First-principles data

## PdAuSn8 [C222], (010) surface, 17.3 Å film
r²SCAN+rVV10 results
work function Φ: 4.1 eV

## orthorhombic CrAs(0 1 0) [Pnma], thickness t = 3.6 Å
r2SCAN results
work function Φ: 5.3 eV

## ReRh, (110) thin film, roughly 10 Å in thickness, a {100} face of the cubic parent, outermost rhodium substituted with platinum
PBE results
work function Φ: 5.1 eV

## ReGe2 [C2/m], (100) surface, 12.0 Å film
LDA results
work function Φ: 4.9 eV

## Ga3Sn [Cm], (010) surface, 10.5 Å film
PBE results
work function Φ: 4.0 eV

## tetragonal Ta3Mo3N4(1 1 0) [P4mm], thickness t = 8.6 Å
PBE results
work function Φ: 3.5 eV

## rhombohedral CaSiGe(11-20) [R3m], thickness t = 11.7 Å
r2SCAN results
work function Φ: 3.1 eV

## Re3Ir [I4/mmm], (100) surface, 5.8 Å film
r²SCAN+rVV10 results
work function Φ: 5.1 eV

## 2-MnP4 [P-1], (010) surface, 10.8 Å film
r2SCAN results
remark: doubtful
work function Φ: 5.4 eV

## hexagonal WN2(11-20) [P6_3/mmc], thickness t = 5.8 Å
PBEsol results
work function Φ: 4.1 eV

## rock-salt HfC(1 1 0), thickness t = 8.2 Å
PBE results
work function Φ: 3.7 eV
measured: HfC (Fm-3m): work function = 3.3 eV (approximate value)

## CeFe2Si2 [I4/mmm], (101) surface, 10.9 Å film
LDA results
remark: doubtful
work function Φ: 5.0 eV

## fluorite-type NiSi2(1 1 1), thickness t = 9.3 Å
r2SCAN results
work function Φ: 4.5 eV
measured: NiSi2 (Fm-3m): work function = 5.03 eV

## In [Im-3m], (110) surface, 15.8 Å film
LDA results
work function Φ: 4.3 eV
measured: In (tetragonal, In type, I4/mmm): work function = 4.08 eV

## CV2 [P-3m1], (10-10) surface, 9.9 Å film
PBE results
work function Φ: 2.8 eV

## NiFe, (101) film, about 10 Å thick
PBEsol results
work function Φ: 5.0 eV

## tetragonal ZrCuSi2(1 0 0) [P4/nmm], thickness t = 3.7 Å
PBEsol results
work function Φ: 4.7 eV

## Janus PtSSe [P3m1], sheet, 4 layers
r2SCAN results
work function Φ: 5.8 eV

## tetragonal RuRhAl2(1 1 0) [P4/mmm], thickness t = 4.2 Å
PBE results
work function Φ: 4.7 eV

## LaPd2As2 [I4/mmm], (100) surface, 6.4 Å film
LDA results
work function Φ: 4.1 eV

## hexagonal TaN(11-20) [P-6m2], thickness t = 5.8 Å
LDA results
work function Φ: 4.6 eV
measured: TaN (phase not stated): work function = 4.3 eV (film, approximate, gate metal)

## orthorhombic Ru3Ni(1 1 0) [Pmmm], thickness t = 8.6 Å
PBEsol results
work function Φ: 5.2 eV

## LaGa2, (11-20) thin film, slab thickness of about 8 Å
PBE results
remark: doubtful: the cell isn't fully relaxed
work function Φ: 3.9 eV

## 1T-IrTe2(10-10), thickness t = 13.6 Å
PBE results
work function Φ: 4.7 eV
measured: IrTe2 (P-3m1): work function = 5.3 eV (single crystal, (001) face, 298 K, photoemission secondary-electron edge)